DFT results

crystal, space group, case, theory, remark, result, measured
LiHg3 intermetallic, "P6_3/mmc, no. 194", "In_Li center, doped at 1 in 6, biaxially strained by +1.2% in the (0001) plane", DFT-PBEsol, -, density of states N(E) averaged over approximately EF ± 0.4 eV 0.299 states/eV per atom, -
SnGe2O6, "C2, no. 5", -, MACE-MPA-0 (machine-learned potential), -, Γ-point frequency of the computational cell's topmost phonon branch 873.6 1/cm, -
YMnAl intermetallic, "P4/nmm, no. 129", "(1 0 0)-oriented surface, slab thickness = 6.3 Å", DFT-r2SCAN, -, magnetic moment per atom 0.89 μB per atom, -
beryllium zinc oxide BeZnO2, "P3m1, no. 156", "In_Zn center (site 2 of 3), In doping level: 11.1%", DFT-PBE, -, lattice parameter a 2.985 Å; cell parameter along the c axis 15.20 Å; average distance from the dopant site to its 4 nearest neighbors 2.094 Å; relative variation of the volume per atom 2.155 %, -
hafnium molybdenum tungsten nitride Hf3MoW2N6, "P-62m, no. 189", -, rSCAN, doubtful: it includes the strain energy of another functional's geometry, enthalpy of mixing ΔH_mix from the P-6m2 end members HfWN2 and HfMoN2 -0.649 meV/atom, -
Zn3P2S8, "P-4n2, no. 118", "Ga_Zn center (site 2 of 2), sublattice concentration 1/6", DFT-HSE06, -, calculated largest eigenvalue gap in the neighborhood of the Fermi level 2.026 eV; calculated HOMO-LUMO gap 0.000 eV, undoped Zn3P2S8 (P-4n2): band gap 3.12 eV (optical)
AlSb (aluminum antimonide), -, "slab cut parallel to the (110) plane, around 9 Å in thickness", DFT-r2SCAN, -, ionization energy 5.08 eV, -
Bi2Ba2O2Se3, "C2/m, no. 12", "S_Se center (6-fold site), sublattice concentration 1/9", DFT-PBEsol, -, calculated largest eigenvalue gap in the neighborhood of the Fermi level 1.299 eV; calculated HOMO-LUMO gap 1.299 eV, -